First-principles data

Task: estimate the SevenNet-l3i5 (machine-learned potential) result for bismuth nickelate (BiNiO₃) (R3c, rhombohedral) (remark: doubtful: it relaxed to a cell whose proportions differ from the given one's by over 8%).
Answer: elastic constant C44 57.02 GPa, Poisson's ratio (Hill average) 0.307, longitudinal speed of sound in a polycrystal 4.607 km/s, transverse speed of sound in a polycrystal 2.431 km/s and elastic Debye temperature 346.0 K

Q: What does SevenNet-l3i5 (machine-learned potential) give for w-indium nitride?
A: The elastic constant C44 is 45.47 GPa, the Poisson's ratio (Hill average) is 0.324, the Vickers hardness (empirical estimate) is 7.626 GPa, the longitudinal speed of sound in a polycrystal is 5.403 km/s, the transverse speed of sound in a polycrystal is 2.758 km/s and the elastic Debye temperature is 364.3 K.
In the lab, it shows a Knoop hardness of 1140 kgf/mm², or 11.18 GPa (wurtzite) and a Debye temperature of 660 K (298 K). In the lab, InN (P63mc) shows a C44 of 55 GPa (film, grazing-incidence inelastic x-ray scattering).